Formula  Space group  Case  Method  Remark  Result  observed
Ba2 Ca2 Ge1 Si1 Te8  Pm, no. 6  -  PBEsol  doubtful  mean electronic relative permittivity 8.945; long-wavelength refractive index (mean over directions) 2.991  -
hafnium zirconium tin selenide (Hf2ZrSnSe8)  P3m1, no. 156  -  HLE16  doubtful  mean electronic relative permittivity 9.040; long-wavelength refractive index (mean over directions) 3.007  -
Mg1 Se4 Te2 Zn5  P31m, no. 157  -  PBEsol  doubtful  mean electronic relative permittivity 7.294; mean lattice thermal conductivity at 300 K 8.668 W/(m K); lattice thermal conductivity across the c axis at 300 K 8.760 W/(m K); lattice thermal conductivity along the c axis at 300 K 8.485 W/(m K); mean lattice thermal conductivity at 300 K with a single isotope of each element 8.932 W/(m K); long-wavelength refractive index (mean over directions) 2.701  -
magnesium cadmium zinc selenide (Mg2CdZn2Se5)  R3m, no. 160  +0.5% isotropic strain within the (0001) plane  PBEsol  doubtful  mean electronic relative permittivity 6.384; long-wavelength refractive index (mean over directions) 2.527  -
NaMgBN2  I-4m2  -  LDA  -  mean electronic relative permittivity 3.080; long-wavelength refractive index (mean over directions) 1.755; birefringence (extraordinary less ordinary index) 0.232  -
indium aluminum gallium oxide (InAlGa2O6)  Cm, no. 8  -  PBEsol  -  mean electronic relative permittivity 4.033; long-wavelength refractive index (mean over directions) 2.008  -
LiVF6  C2/m  -  PBEsol  -  mean electronic relative permittivity 2.421; long-wavelength refractive index (mean over directions) 1.556  -
As3 B4 P1  P-43m, no. 215  -  PBEsol  doubtful  mean electronic relative permittivity 9.796; mean lattice thermal conductivity at 300 K 376.9 W/(m K); mean lattice thermal conductivity at 300 K with a single isotope of each element 397.8 W/(m K); long-wavelength refractive index (mean over directions) 3.130  -
zinc orthosilicate-V  Imma, no. 74  -  r2SCAN+D3(BJ)  -  mean electronic relative permittivity 3.616; long-wavelength refractive index (mean over directions) 1.902  refractive index 1.77 (beta (modified spinel), at 589 nm, greatest principal value)
aluminum yttrium oxide (AlYO3)  P21/m, no. 11  -  N12  -  mean electronic relative permittivity 3.482; long-wavelength refractive index (mean over directions) 1.866  AlYO3 (Pnma): refractive index 1.938 (at 589 nm); AlYO3 (orthorhombic distorted perovskite (Pbnm), Pnma): electronic permittivity 3.677 (single crystal, along a, 300 K, spectroscopic ellipsometry)
B1 Ga3 P4  R3m, no. 160  -1% strain applied along the [0001] axis  PBEsol  doubtful  mean electronic relative permittivity 10.70; long-wavelength refractive index (mean over directions) 3.271  -
palladium lead chloride (PdPbCl6)  R-3m, no. 166  -  r²SCAN  doubtful: two programs disagree under PBEsol  mean electronic relative permittivity 5.199; long-wavelength refractive index (mean over directions) 2.280  -
NKN (KNaNb2O6)  Pm, no. 6  -  r2SCAN+D3(BJ)  -  mean electronic relative permittivity 4.844; long-wavelength refractive index (mean over directions) 2.201  KNaNb2O6 (alloy, Amm2): electronic permittivity 4.8 (99% dense, 295 K, oscillator fit to infrared reflectivity and THz spectra); Na0.5K0.5NbO3 (alloy, Amm2): refractive index 2.247 (film, at 670 nm, in the basal plane, 298 K, waveguide refractometry)
magnesium cadmium telluride (MgCd5Te6)  C222, no. 21  -  PBEsol  doubtful  mean electronic relative permittivity 8.181; long-wavelength refractive index (mean over directions) 2.860  -
Br2 Cl1 K3  P-3m1, no. 164  0.5 GPa  LDA  -  mean electronic relative permittivity 2.587; long-wavelength refractive index (mean over directions) 1.609; birefringence (extraordinary less ordinary index) -0.002  -
As1 Ba4 Br2 Sb1  P2/m, no. 10  -  PBEsol  doubtful  mean electronic relative permittivity 6.829; long-wavelength refractive index (mean over directions) 2.613  -
B2PAs  I-42d  -4.5% uniaxial strain along [110], other dimensions held  r2SCAN+D3(BJ)  doubtful  mean electronic relative permittivity 9.094; long-wavelength refractive index (mean over directions) 3.016  -
tungsten dinitride (WN2)  P6422, no. 181  -  r²SCAN  -  mean electronic relative permittivity 9.008; long-wavelength refractive index (mean over directions) 3.001  -
Cs2 F4 O2 Os1  C2/m, no. 12  -  r²SCAN  -  mean electronic relative permittivity 2.614; long-wavelength refractive index (mean over directions) 1.617  -
CsZnAgSe2  Cmme  -  r²SCAN  -  mean electronic relative permittivity 5.001; long-wavelength refractive index (mean over directions) 2.236  -
Mg2CdZnO4  I-42m  +2.4% biaxial strain in the (001) plane, other dimensions held  PBEsol  doubtful  mean electronic relative permittivity 4.296; long-wavelength refractive index (mean over directions) 2.073  -
Rb4K2Au4BrCl  Imm2  -  r2SCAN+D4  -  mean electronic relative permittivity 4.412; long-wavelength refractive index (mean over directions) 2.100  -
sodium lithium strontium oxide (Na3LiSr2O4)  Cm, no. 8  +2% (100) biaxial strain, out-of-plane dimension fixed  r2SCAN+D3(BJ)-ATM  -  mean electronic relative permittivity 3.119; long-wavelength refractive index (mean over directions) 1.766  -
As1 Cl1 Se1  P3m1, no. 156  -  SG4  doubtful  mean electronic relative permittivity 9.853; long-wavelength refractive index (mean over directions) 3.139  -